DFT results

Task: estimate the r2SCAN result for GaMn2Zn (I4/mmm).
Answer: ΔHf -0.2 eV atom⁻¹

Task: estimate the r2SCAN result for Mo5Si2 (I-4m2).
Answer: ΔHf -0.3 eV atom⁻¹

Q: What does HSE06 with spin-orbit coupling give for FPb2Sb (R-3m)?
A: The calculated band gap Eg is 0.0 eV.

Q: What does r2SCANh give for Ba2CrRuO6 (R-3m)?
A: The energy gap at the r²SCANh level is 1.71 eV and the minimum direct gap minus fundamental gap from r2SCANh is 0.00 eV.

Q: What does r2SCAN+rVV10 give for CuO6SbTi2 (Amm2)?
A: The mass density is 5.45 g/cm³, the decomposition energy (negative if stable) is 156 meV per atom, the cohesive energy of the solid is 5.73 eV atom⁻¹ and the DOS(EF) is 0.20 per eV per atom.

Task: estimate the r2SCAN result for Fe2Si2Zr (I4/mmm).
Answer: volume 14 Å3/atom

Q: What does r2SCAN give for BaGa3La5 (P1)?
A: The volume is 34 Å3/atom.

Q: What does r2SCAN+rVV10 give for Au2CMoO6 (I-4c2)?
A: The ΔHf is -1.1 eV atom⁻¹.

Task: estimate the r2SCAN+U result for anatase HfO2 (I41/amd).
Answer: calculated Eg (direct) 5.27 eV
When HfO2 (monoclinic, P21/c) is measured, the smallest direct gap is 5.61 eV (powder, 300 K, diffuse reflectance).

Q: What does r2SCAN give for As4BaGa2La2 (P-1)?
A: The ΔHf is -1.2 eV atom⁻¹.

Q: What does r2SCAN+DMFT at 600 K with a fixed double counting give for NiPd2Zn (P4/mmm) (double counting: fixed, bands: r2scan, kelvin: 600)?
A: The magnetic-ion contribution to the states at the poorer edge of the DMFT gap (0 if there is no gap or a wide band sets it) is 0.00 %.

Q: What does r2SCAN+DMFT at 600 K with a fixed double counting, paramagnetic give for L10 iron palladium (double counting: fixed, bands: r2scan, kelvin: 600)?
A: The DMFT gap in the paramagnetic phase is 0.0 eV, the DMFT long-time local moment along one axis in the paramagnetic state, maximum over sites is 2.71 μ_B and the largest instantaneous local magnetic moment along one axis from DMFT is 2.88 μ_B.

Task: estimate the r2SCAN+U result for FeO4Re (P21212).
Answer: ΔHf -1.7 eV atom⁻¹

Q: What does r2SCAN give for Ca9La3Ni3Ti5TaN18 (Fmm2)?
A: The ΔHf is -1.4 eV atom⁻¹.

Q: What does r2SCAN+rVV10 give for Ag5AlS4 (I-4)?
A: The volume is 19 Å3/atom.

Q: What does HSE06 give for SiNI (Pca21)?
A: The calculated Eg (direct) is 3.50 eV.